Calculated properties

At the r²SCAN level, intermetallic BaAgSn [P4/nmm, no. 129] shows a V/N of 31.8 Å³ per atom.

At the AM05 level, LaPtSi2 [R-3m] shows a V/N of 19.3 Å³ per atom.

According to HSE, ordered Hg0.5Zn0.5S [Pna2_1, no. 33] has a V/N of 22.7 Å³ per atom.

At the GGA-PBEsol level, PbHfO3 [R3m] (at 10 GPa) shows a V/N of 13.3 Å³ per atom. Measurements on PbHfO3 (Pbam) at ambient pressure find a volume of 14.10 Å³/atom (100 K, diffraction).